Within HSE, TiVInC in P6₃mc is found to have a calculated bandgap energy of 0.00 eV.

Within TM, Al₂PAs in Pmc2₁ is found to have a volume per atom of 21.4 Å^3/atom.

Within GGA-PBEsol, CdZn5SSe5 in Cm (+2.4% shear strain between [001] and [010]) is found to have an avg. NN distance rNN of 2.413 Å, a shortest S–neighbor distance in the first coordination shell of 2.317 Å and a first-shell S bond distance (max.) of 2.367 Å.

Within PET-OMat-S (machine-learned potential), HfTi₃Ge₂ in Fmm2 is found to have an incompressibility of 127 GPa.

Within r²SCAN, Hf₃Cu in P4/mmm is found to have an electrical resistivity at 300 K of 51.5 μΩ-cm.

Mo₃Se₄TeS in Cm was studied in r2SCAN+rVV10, where its lowest ω_opt(Γ) (< 0 if imaginary) equals -46.15 cm^-1.

Within GGA-PBEsol, Hf₅Sc₃In in Fmm2 is found to have a vL (polycrystal) of 3.863 km/s, a shear sound speed (polycrystalline) of 2.071 km/s and an elastic-constant Debye temperature TD of 246.7 K.

CuGaTeSe in Cc was studied in HSE (remark: doubtful: it includes the strain energy of another functional's geometry), where its CuGaSe₂–CuGaTe₂ mixing energy (I4̄2d endmembers as reference) equals 13.53 meV per atom.

Within HSE, CrP in Cmcm is found to have a volume per atom of 11.2 Å^3/atom. As measured, CrP (Pnma) has a volume of 12.47 Å³/atom (diffraction).

Within LDA, TiRhAs in F4̄3m is found to have a volume per atom of 16.3 Å^3/atom. When TiRhAs (Pnma) is measured, the volume is 14.88 Å³/atom (diffraction).

Within LDA, Hf3ZrCN3 in Pm-3m (+1.6% biaxial strain in the (110) plane) is found to have an electronic density of states near the Fermi level (within about 0.2 eV) of 0.282 states/eV per atom.

Within r2SCAN+D4, InGa₂N₂As in P3m1 (at 15 GPa) is found to have a volume per atom of 14.5 Å^3/atom.

Within HSE, vacancy-ordered double perovskite Rb₂ZrCl₆ is found to have an E_f of -2.11 eV/atom.

MgCoGa in I4mm was studied in optB88-vdW, where its calculated bandgap energy equals 0.00 eV.

RuLiZn₂ in P4/mmm was studied in HSE, where its elastic stiffness c33 equals 169.7 GPa, its elastic stiffness c44 equals 103.8 GPa, its νH equals 0.290, its vL (polycrystal) equals 5.177 km/s, its shear sound speed (polycrystalline) equals 2.814 km/s and its elastic-constant Debye temperature TD equals 394.5 K.

Pb₃S₂Se in C2/c was studied in r²SCAN, where its shortest S–neighbor distance in the first coordination shell equals 2.956 Å and its first-shell S bond distance (max.) equals 3.045 Å.